First-principles data

When KNa2AlH6 in R3 is calculated with PBEsol, the volume is 12.1 Å^3/atom. When TiZnAl2 in P4/mmm, tetragonal is calculated with r2SCAN, the volume is 15.0 Å^3/atom. We ran HSE06 on MgBe2N2 in P-3m1, trigonal and found that its volume is 7.5 Å^3/atom. Experimentally, MgBe2N2 (P-3m1) has a volume of 7.70 Å³/atom (diffraction). When SbF3 (Swarts reagent) in Pnma, orthorhombic is calculated with rev-vdW-DF2, the volume is 16.4 Å^3/atom. In experiments on SbF3 (Ama2), the volume is 16.76 Å³/atom (diffraction).